Relaxed structures from a DFT study of O on Ge's site in GeSi (F-43m); ordered model, O relaxed off the site, like an interstitial beside a vacancy

They can include metastable forms, forms that only their symmetry keeps from distorting, and reference structures, such as a clean host or a free molecule. Many lattices were held, and may come from another functional.

A supercell with the defect (31 Ge, 1 O and 32 Si atoms, charge -1, net moment 1 μB), relaxed in r2SCAN:
64
Lattice="0 11.1066 0 -11.1066 0 0 0 0 11.1066" pbc="T T T"
Ge -5.554 0.004 -0.001
Ge -8.356 2.792 0.028
Ge -5.554 5.552 -0.001
Ge 0 5.553 -0.001
Ge -8.315 8.296 0.036
O 0 9.892 -0.001
Si -9.888 1.378 1.219
Si -1.162 9.572 1.161
Si -4.122 1.387 1.36
Si -6.923 4.15 1.394
Si -1.4 4.182 1.399
Si -9.685 6.889 1.421
Si -4.177 6.952 1.39
Si -6.962 9.745 1.398
Ge -2.608 11.08 2.607
Ge -8.414 0.07 2.692
Ge -5.531 2.748 2.773
Ge -11.078 2.792 2.75
Ge -8.297 5.52 2.809
Ge -2.783 5.571 2.782
Ge -11.07 8.296 2.791
Ge -5.553 8.358 2.775
Si -6.963 1.374 4.143
Si -1.362 1.386 4.12
Si -9.708 9.745 4.144
Si -4.097 9.746 4.096
Si -9.712 4.15 4.183
Si -4.163 4.16 4.162
Si -6.931 6.961 4.175
Si -1.391 6.952 4.176
Ge -2.774 2.748 5.53
Ge 0 0.004 5.553
Ge -8.333 2.748 5.575
Ge -5.554 5.551 5.552
Ge 0 5.552 5.552
Ge -8.332 8.358 5.553
Ge -2.775 8.358 5.552
Ge -5.553 11.105 5.553
Si -6.944 4.16 6.943
Si -1.395 4.15 6.921
Si -9.716 6.952 6.929
Si -4.177 6.961 6.93
Si -9.746 1.387 6.985
Si -4.144 1.374 6.962
Si -7.01 9.746 7.009
Si -1.399 9.745 6.961
Ge -5.576 2.748 8.332
Ge -2.811 5.52 8.295
Ge -8.324 5.571 8.323
Ge -0.038 8.296 8.314
Ge -5.554 8.358 8.331
Ge -2.693 0.07 8.413
Ge -0.029 2.792 8.355
Ge -8.499 11.08 8.498
Si -6.986 1.386 9.745
Si -9.707 4.182 9.706
Si -4.185 4.15 9.711
Si -1.423 6.888 9.683
Si -6.93 6.953 9.715
Si -4.145 9.745 9.707
Si -1.22 1.378 9.886
Si -9.945 9.572 9.944
Ge -2.751 2.792 11.077
Ge -2.792 8.296 11.068

A supercell with the defect (107 Ge, 1 O and 108 Si atoms, charge -1, net moment 1 μB), relaxed in r2SCAN:
216
Lattice="0 16.6599 0 -16.6599 0 0 0 0 16.6599" pbc="T T T"
Ge -11.129 0.003 0.004
Ge -13.917 2.798 0.037
Ge -8.33 2.769 0
Ge -11.104 5.556 0.004
Ge 0 5.562 0
Ge -13.878 8.329 0.002
Ge -8.33 8.334 0
Ge -11.103 11.107 0.008
Ge 0 11.097 0
Ge -13.874 13.842 0.037
Ge -8.329 13.896 -0.001
O -0.002 15.449 0.002
Si -15.452 1.376 1.212
Si -1.162 15.124 1.162
Si -4.108 1.397 1.35
Si -9.727 1.385 1.388
Si -6.927 4.15 1.384
Si -12.499 4.177 1.392
Si -1.397 4.188 1.397
Si -15.27 6.945 1.391
Si -9.705 6.933 1.389
Si -4.174 6.948 1.39
Si -12.477 9.7 1.395
Si -6.946 9.727 1.387
Si -1.389 9.712 1.389
Si -15.242 12.436 1.42
Si -9.723 12.511 1.39
Si -4.166 12.485 1.383
Si -12.525 15.288 1.402
Si -6.93 15.282 1.381
Ge -2.582 16.647 2.582
Ge -13.978 0.068 2.68
Ge -16.623 2.804 2.74
Ge -8.326 0.002 2.772
Ge -11.117 2.777 2.774
Ge -5.519 2.758 2.759
Ge -8.318 5.538 2.774
Ge -13.875 5.567 2.784
Ge -2.78 5.571 2.78
Ge -16.658 8.33 2.782
Ge -11.086 8.321 2.783
Ge -5.559 8.338 2.776
Ge -13.859 11.066 2.801
Ge -8.326 11.125 2.775
Ge -2.775 11.104 2.775
Ge -16.625 13.841 2.788
Ge -11.118 13.9 2.778
Ge -5.531 13.896 2.763
Si -12.534 1.379 4.127
Si -1.35 1.397 4.108
Si -15.258 15.287 4.135
Si -4.053 15.295 4.053
Si -6.923 1.386 4.151
Si -15.268 4.178 4.162
Si -9.716 4.154 4.164
Si -4.158 4.163 4.158
Si -12.485 6.945 4.176
Si -6.94 6.938 4.163
Si -1.39 6.948 4.174
Si -15.266 9.701 4.183
Si -9.709 9.727 4.167
Si -4.167 9.721 4.167
Si -12.491 12.495 4.169
Si -6.929 12.513 4.161
Si -1.383 12.485 4.166
Si -9.72 15.278 4.165
Ge -16.654 0.005 5.529
Ge -11.123 0.01 5.535
Ge -13.885 2.778 5.543
Ge -8.32 2.768 5.549
Ge -2.759 2.758 5.519
Ge -5.549 5.549 5.549
Ge -13.881 13.899 5.541
Ge -2.763 13.896 5.531
Ge -5.492 16.653 5.492
Ge -11.101 5.545 5.558
Ge -16.656 5.557 5.556
Ge -13.876 8.322 5.573
Ge -8.327 8.33 5.552
Ge -2.776 8.338 5.559
Ge -16.652 11.106 5.557
Ge -11.1 11.113 5.559
Ge -5.551 11.116 5.551
Ge -8.324 13.893 5.551
Si -15.272 1.386 6.934
Si -9.723 1.388 6.937
Si -4.151 1.386 6.923
Si -1.384 4.15 6.927
Si -12.497 4.155 6.945
Si -6.94 4.163 6.94
Si -9.718 6.942 6.943
Si -4.163 6.938 6.94
Si -6.939 9.721 6.939
Si -1.387 9.727 6.946
Si -15.269 12.51 6.937
Si -9.713 12.504 6.946
Si -4.161 12.513 6.929
Si -12.495 15.277 6.94
Si -6.915 15.282 6.915
Si -1.381 15.282 6.93
Si -15.271 6.935 6.956
Si -12.493 9.727 6.952
Ge -13.886 0.002 8.332
Ge -8.328 -0.001 8.328
Ge -2.772 0.002 8.326
Ge -11.11 2.768 8.34
Ge -5.549 2.768 8.32
Ge 0 2.769 8.33
Ge -13.885 5.538 8.341
Ge -2.774 5.538 8.318
Ge -8.33 5.551 8.33
Ge -11.108 8.33 8.333
Ge -5.552 8.33 8.327
Ge 0 8.334 8.33
Ge -13.884 11.124 8.334
Ge -8.33 11.108 8.33
Ge -2.775 11.125 8.326
Ge -11.108 13.892 8.334
Ge -5.551 13.893 8.325
Ge 0.001 13.896 8.329
Si -12.508 1.385 9.737
Si -6.937 1.388 9.723
Si -1.388 1.385 9.727
Si -15.276 4.149 9.734
Si -9.721 4.163 9.721
Si -4.164 4.154 9.716
Si -12.497 6.937 9.721
Si -6.943 6.942 9.718
Si -1.389 6.933 9.705
Si -15.273 9.726 9.716
Si -9.721 9.721 9.721
Si -4.167 9.727 9.709
Si -12.498 12.512 9.732
Si -6.946 12.504 9.713
Si -1.39 12.511 9.723
Si -15.279 15.281 9.729
Si -9.742 15.281 9.742
Si -4.165 15.278 9.72
Ge -5.535 0.01 11.123
Ge -0.004 0.003 11.129
Ge -13.9 2.756 11.14
Ge -8.339 2.768 11.11
Ge -2.774 2.777 11.117
Ge -11.112 5.548 11.112
Ge -5.558 5.545 11.101
Ge -0.004 5.556 11.104
Ge -13.884 8.335 11.103
Ge -8.333 8.33 11.108
Ge -2.783 8.321 11.086
Ge -11.108 11.114 11.108
Ge -5.559 11.113 11.1
Ge -0.008 11.107 11.103
Ge -13.895 13.896 11.127
Ge -8.334 13.892 11.108
Ge -2.778 13.9 11.118
Ge -11.163 16.649 11.163
Si -9.737 1.385 12.508
Si -4.127 1.379 12.534
Si -12.503 4.161 12.503
Si -6.945 4.155 12.497
Si -1.392 4.177 12.499
Si -15.272 6.945 12.489
Si -9.721 6.937 12.498
Si -4.176 6.945 12.485
Si -12.495 9.72 12.495
Si -6.952 9.727 12.493
Si -1.395 9.7 12.477
Si -15.277 12.487 12.496
Si -9.732 12.512 12.498
Si -4.169 12.495 12.491
Si -6.94 15.277 12.495
Si -1.402 15.288 12.525
Si -15.308 1.393 12.553
Si -12.604 15.292 12.604
Ge -8.332 0.002 13.886
Ge -11.14 2.756 13.9
Ge -5.543 2.778 13.885
Ge -0.037 2.798 13.917
Ge -8.341 5.538 13.886
Ge -13.882 5.567 13.882
Ge -2.784 5.567 13.875
Ge -11.102 8.336 13.884
Ge -5.573 8.322 13.876
Ge -0.002 8.329 13.878
Ge -13.885 11.104 13.885
Ge -8.334 11.124 13.884
Ge -2.8 11.066 13.859
Ge -0.037 13.842 13.874
Ge -11.127 13.896 13.895
Ge -5.541 13.899 13.881
Ge -2.68 0.068 13.978
Ge -14.075 16.636 14.075
Si -1.42 12.436 15.243
Si -12.553 1.393 15.308
Si -6.934 1.386 15.272
Si -9.734 4.149 15.276
Si -15.266 4.183 15.266
Si -4.162 4.178 15.269
Si -12.489 6.945 15.272
Si -6.956 6.935 15.271
Si -1.391 6.945 15.271
Si -15.272 9.712 15.272
Si -9.716 9.726 15.273
Si -4.183 9.701 15.266
Si -12.496 12.487 15.277
Si -6.937 12.51 15.269
Si -9.729 15.281 15.279
Si -4.134 15.287 15.258
Si -1.212 1.376 15.452
Si -15.503 15.12 15.504
Ge -2.74 2.804 16.623
Ge -2.788 13.841 16.625
Ge -5.529 0.005 16.654
Ge -5.556 5.557 16.656
Ge -2.782 8.33 16.658
Ge -5.557 11.106 16.652

A supercell with the defect (31 Ge, 1 O and 32 Si atoms, charge -1, net moment 1 μB), relaxed in HSE06 with r2SCAN's correction to the forces for the k-mesh:
64
Lattice="0 11.0927 0 -11.0927 0 0 0 0 11.0927" pbc="T T T"
Ge -5.546 0.007 0
Ge -8.345 2.792 0.029
Ge -5.545 5.549 0
Ge 0.001 5.549 -0.001
Ge -8.303 8.287 0.038
Si -9.884 1.378 1.212
Si -1.158 9.565 1.157
Si -4.116 1.386 1.36
Si -6.914 4.146 1.395
Si -1.399 4.179 1.399
Si -9.673 6.881 1.422
Si -4.172 6.946 1.39
Si -6.955 9.735 1.399
Ge -2.602 11.068 2.602
Ge -8.406 0.076 2.687
Ge -11.064 2.792 2.747
Ge -5.523 2.747 2.77
Ge -8.285 5.516 2.807
Ge -2.779 5.568 2.779
Ge -11.054 8.289 2.787
Ge -5.545 8.351 2.772
Si -6.955 1.374 4.139
Si -1.36 1.386 4.116
Si -9.696 9.735 4.14
Si -4.092 9.737 4.093
Si -9.699 4.146 4.181
Si -4.158 4.156 4.158
Si -1.39 6.946 4.172
Si -6.923 6.954 4.172
Ge -5.546 0.001 5.547
Ge 0 0.007 5.546
Ge -2.769 2.747 5.523
Ge -5.545 5.547 5.546
Ge 0 5.549 5.546
Ge -8.32 8.352 5.546
Ge -2.771 8.351 5.545
Ge -8.321 2.747 5.569
Si -1.394 4.146 6.914
Si -6.936 4.156 6.936
Si -9.704 6.946 6.921
Si -4.172 6.954 6.922
Si -9.736 1.387 6.978
Si -4.139 1.374 6.956
Si -7.003 9.738 7.003
Si -1.399 9.735 6.955
Ge -5.568 2.747 8.322
Ge -0.028 2.793 8.346
Ge -2.807 5.515 8.284
Ge -8.312 5.568 8.312
Ge -0.038 8.287 8.303
Ge -5.546 8.352 8.32
Ge -2.686 0.076 8.406
Ge -8.49 11.07 8.49
Si -6.978 1.387 9.736
Si -4.181 4.146 9.7
Si -9.695 4.179 9.696
Si -6.921 6.946 9.704
Si -1.422 6.88 9.673
Si -4.14 9.735 9.696
Si -1.212 1.378 9.884
Si -9.933 9.561 9.933
Ge -2.747 2.793 11.064
Ge -2.786 8.288 11.054
O -11.09 9.893 11.09

A supercell with the defect (31 Ge, 1 O and 32 Si atoms, charge -1, net moment 1 μB), relaxed in PBEsol with r2SCAN's correction to the forces for the k-mesh:
64
Lattice="0 11.1205 0 -11.1205 0 0 0 0 11.1205" pbc="T T T"
Ge -5.56 0.01 -0.001
Ge -8.379 2.795 0.032
Ge -5.56 5.555 -0.001
Ge 0.001 5.564 -0.001
Ge -8.319 8.309 0.036
O 0.001 9.92 -0.001
Si -9.956 1.359 1.166
Si -1.168 9.587 1.168
Si -4.123 1.393 1.361
Si -6.936 4.152 1.399
Si -1.405 4.195 1.405
Si -9.698 6.901 1.424
Si -4.189 6.963 1.396
Si -6.975 9.766 1.402
Ge -2.605 11.098 2.605
Ge -8.448 0.083 2.672
Ge -11.088 2.795 2.741
Ge -5.538 2.751 2.777
Ge -8.304 5.531 2.815
Ge -2.79 5.584 2.79
Ge -11.083 8.309 2.8
Ge -5.562 8.378 2.779
Si -6.98 1.373 4.141
Si -1.361 1.393 4.123
Si -9.719 9.766 4.147
Si -4.099 9.766 4.099
Si -9.722 4.152 4.186
Si -4.17 4.165 4.17
Si -6.939 6.975 4.183
Si -1.396 6.963 4.189
Ge -2.777 2.751 5.538
Ge -5.56 0 5.56
Ge 0.001 0.01 5.56
Ge -8.342 2.751 5.582
Ge -5.56 5.562 5.56
Ge 0.001 5.555 5.56
Ge -8.341 8.378 5.558
Ge -2.779 8.378 5.562
Si -1.399 4.152 6.936
Si -9.726 6.963 6.933
Si -4.183 6.975 6.939
Si -9.761 1.393 6.998
Si -4.141 1.373 6.98
Si -6.951 4.165 6.951
Si -7.023 9.766 7.023
Si -1.402 9.766 6.975
Ge -5.582 2.751 8.342
Ge -2.815 5.531 8.304
Ge -8.33 5.584 8.33
Ge -0.036 8.309 8.319
Ge -5.558 8.378 8.341
Ge -2.672 0.083 8.448
Ge -0.032 2.795 8.379
Ge -8.514 11.098 8.514
Si -9.717 4.195 9.717
Si -4.186 4.152 9.722
Si -1.424 6.901 9.698
Si -6.933 6.963 9.726
Si -4.147 9.766 9.719
Si -6.998 1.393 9.761
Si -1.166 1.359 9.956
Si -9.954 9.587 9.954
Ge -2.741 2.795 11.088
Ge -2.8 8.309 11.083
